- Sr2MgTi3O9 (P4/mmm, no. 123): HSE06 computed direct gap Eg^dir 3.80 eV
- HfGaGe (Cmcm, no. 63), (131) facet: r2SCAN (remark: on (131), C next to Hf, H to Ga and Hf) kinetic barrier to dissociative adsorption of CH4 gas with the r2SCAN meta-GGA 0.692 eV, ΔE‡_diss(CH4*, r²SCAN) 0.91 eV, energy of the CH4 dissociation transition state with the r2SCAN functional 0.69 eV, r2SCAN dissociative adsorption energy of CH4 (adjacent fragments) 0.34 eV
- Cu32Hg15MnO64 (I-4, no. 82): r²SCAN+U volumetric mass density 8.25 g/cm^3, energy relative to the most stable decomposition products 74 meV/atom
- K2Mo3O10 (C2/c), neutral O vacancy, O-rich: r2SCAN formation energy E_f 3.43 eV
- RuSbS (P2_1/c, no. 14): r2SCAN magnetization M 0.00 Bohr magnetons per atom
- MgCd4Se5 (I-4, no. 82): HSE06 computed direct gap Eg^dir 1.94 eV, computed E_gap with SO coupling 1.80 eV
- Ca2BN (C2/m), neutral N vacancy, N-rich: r2SCAN formation energy E_f 3.53 eV
- ZrIr7N16 (P1, no. 1), (11-1) facet: r2SCAN specific surface energy 1.40 J/m2
- Sm3ScO6 (R-3, no. 148): r2SCAN bulk modulus B 149 GPa
- ZrNbCo4 (F-43m, no. 216), (100) facet: r2SCAN work function Φ 4.27 eV
- Bi3AsTe6 (P21/m): r²SCAN+rVV10 volume 34.9 Å³/atom
- Sr3B2S6 (C2/c, no. 15), chlorine-for-sulfur substitution (Cl_S): the study of a defect in HSE06 (with r²SCAN+rVV10's lattice and size correction) acceptor transition level of the defect above the valence band maximum (HSE06) 2.00 eV, HSE06 depth of the defect's deepest level from the nearer band edge 1.27 eV, dopant donor level below the CBM (HSE06) 1.27 eV
- Cd4Se3S (Pmn2_1, no. 31), arsenic-for-selenium substitution (As_Se): the study of a defect (r²SCAN+rVV10, along one configuration coordinate) FWHM of the defect emission band at 300 K 0.33 eV, Huang-Rhys factor of the defect 18.2
- Sc3Te (Cmcm, no. 63), (041) facet: r2SCAN work function Φ 3.48 eV
- La4SnBi2 (I-42d, no. 122): r²SCAN+rVV10 largest atomic magnetic moment 0.19 μ_B, saturation magnetisation μ_0M_s 0.09 T, absolute spin polarisation at the Fermi level 51 %, lowest energy among non-FM spin configurations, referenced to FM 6 meV per magnetic atom
- NaGe2N3 (Cmc2_1, no. 36), (110) facet: r²SCAN+rVV10 specific surface energy 1.42 J/m2
- MoBe8Si7As12P4 (P1, no. 1): r2SCAN volumetric mass density 3.88 g/cm^3, energy relative to the most stable decomposition products 78 meV/atom, cohesive energy 3.91 eV/atom
- MgSb2Se4 (C2/m, no. 12): r²SCAN+rVV10 volume 26.7 Å³/atom
- delafossite CuFeO2 (R-3m): r²SCAN+U largest atomic magnetic moment 4.00 μ_B, saturation magnetisation μ_0M_s 0.00 T, lowest energy among non-FM spin configurations, referenced to FM -10 meV per magnetic atom [measured: ordered moment 4.4 μB (delafosite, for Fe), saturation moment per atom 1.25 μB (delafossite, rhombohedral, powder, in a saturating field, 8 K, pulsed-field magnetization)]
- Pd3HgPbSe2 (R-3m, no. 166), (0001) facet: r2SCAN work function Φ 4.73 eV
- Gd4N2S3 (C2/m, no. 12): r2SCAN formation enthalpy -2.16 eV/atom
- InNbO4 (C2/m), (001) surface: r2SCAN VBM depth below vacuum 6.85 eV
- Ag2CdGeSe4 (I-4): HSE06 magnetization M 0.00 Bohr magnetons per atom
- RbSH (I4/m, no. 87): derived from HSE06, and from the study of self-trapping (r²SCAN+rVV10, with the carrier's self-interaction removed), with any spin-orbit correction computed Eg (incl. any SOC shift) − STH level depth 2.73 eV
- MgNi4Zn8 (I4/mmm, no. 139): r2SCAN formation enthalpy -0.21 eV/atom
- InAl3As4 (P-43m, no. 215): r²SCAN+rVV10 volume 23.9 Å³/atom
- SrFeIrO6 (C2, no. 5): r2SCAN volume 13.6 Å³/atom
- InGa2N3 (P6_3mc, no. 186): r2SCAN volume 12.7 Å³/atom
- Hf5BN4 (I4/m): r2SCAN bulk modulus B 255 GPa
- RhGa5 (I4/mcm): r2SCAN volume 16.7 Å³/atom
- Ba6ThO8 (Fm-3m): r2SCAN formation enthalpy -3.02 eV/atom
- NbBr4Cl (P-1): r²SCAN+rVV10 volume 29.9 Å³/atom